First-principles data

* Ca2LaTaO6 [R-3], at 10 GPa: r²SCAN mean atomic volume 13.5 Å³ per atom
* magnesium cadmium oxide Mg₂Cd₃O₅ [I4/mmm]: r²SCAN mean atomic volume 11.9 Å³ per atom
* yttrium scandium indium nitride YSc₃InN₅ [Imm2]: PBEsol mean atomic volume 12.1 Å³ per atom
* Ba2AgAuAsP [Cm]: PBEsol (remark: doubtful: it relaxed to a cell whose proportions differ from the given one's by over 8%) mean atomic volume 25.8 Å³ per atom
* indium gallium aluminum antimonide InGa₂AlSb₄ [R3m]: r²SCAN mean atomic volume 30.5 Å³ per atom
* Ga2AlBP4 [P3m1]: LDA mean atomic volume 17.7 Å³ per atom
* Cu₂HgSe₂SnTe₂ [Fmm2]: r²SCAN mean atomic volume 27.4 Å³ per atom
* magnesium palladium hydride Mg₂PdH₄ [I4/mmm]: MACE-MPA-0 (machine-learned potential) mean atomic volume 9.1 Å³ per atom
* Sc₂RuPt intermetallic [P4/mmm], (100)-plane biaxial strain: +2%: HSE06 mean atomic volume 17.3 Å³ per atom
* CdSSe₂Te₃Zn₅ [Cm]: Stillinger-Weber (force field) mean atomic volume 25.8 Å³ per atom
* As₃Ga₂In₄Sb₃ [P3m1], uniaxial strain ε = -0.5% along [11̄00]: PBEsol mean atomic volume 29.4 Å³ per atom
* nickel vanadium oxide NiV₂O₆ [C2/m]: PBEsol mean atomic volume 12.3 Å³ per atom; vs experimental value: NiV2O6 (P-1): volume 10.88 Å³/atom (diffraction)
* scandium aluminum oxide ScAlO₃ [P2₁/m]: LDA mean atomic volume 11.5 Å³ per atom; vs experimental value: ScAlO3 (Pnma): volume 9.30 Å³/atom (diffraction)
* LuY₂Cu intermetallic [P4/mmm]: TM mean atomic volume 25.3 Å³ per atom
* CsCl-type AlY: r²SCAN mean atomic volume 23.4 Å³ per atom
* AlC₃NSn₃ [Pm]: PBEsol mean atomic volume 14.7 Å³ per atom